Calculated properties

AM05 gives CdMgS₂ (space group I4̄2d) a V/N of 24.2 Å³/atom.
rVV10 predicts that WO₃ (space group P4̄2₁m) has a V/N of 14.5 Å³/atom. Measurements on WO3 (P21/c) find a volume of 13.24 Å³/atom (diffraction).
PET-OMat-S (machine-learned potential) predicts that WNi2Pt2 (space group C2/m) has a V/N of 13.7 Å³/atom.
DFT (r2SCAN) predicts that Y3Lu3Ru4In2 (space group I4/mmm) has a V/N of 21.2 Å³/atom.
rigid-ion Morse (force field) predicts that Mg3ZnO4 (space group Pm-3m) (-1% biaxial strain in the (001) plane) has a V/N of 9.3 Å³/atom.
hybrid DFT (HSE06) gives NbRbCs₂Se₃Te (space group Cm) a V/N of 42.0 Å³/atom.
LAK predicts that Ga₂CuAuO₄ (space group P6̄m2) has a V/N of 12.0 Å³/atom.
r2SCAN+SOC predicts that CrB-type YGe (-2.4% strain applied along the [100] axis) has a V/N of 22.5 Å³/atom.
hybrid DFT (HSE06) predicts that ZrTaNb2Ge2 (space group P4mm) has a V/N of 17.6 Å³/atom.
hybrid DFT (HSE06) predicts that SnAu₂Ag₂Sb (space group P4mm) has a V/N of 20.6 Å³/atom.
HISS+SOC predicts that AuCs₃I₂ (space group I4/mmm) has a V/N of 56.4 Å³/atom.
r2SCAN+SOC gives Au₅Pt (space group Cmmm) ((100)-plane biaxial strain: -3.6%) a V/N of 16.6 Å³/atom.
PET-OMAD-S (machine-learned potential) gives Cu₂SrMg (space group P6₃/mmc) a V/N of 22.3 Å³/atom.
hybrid DFT (HSE06) gives AlGa₂Co₃ (space group P4/mmm) a V/N of 11.3 Å³/atom.
DFT (r2SCAN) predicts that Ag₂RhMg₃ (space group P4/mmm) has a V/N of 16.9 Å³/atom.
DFT (r2SCAN) predicts that PdSr₃Ba₂ (space group Immm) ((001)-plane biaxial strain: -0.8%) has a V/N of 50.5 Å³/atom.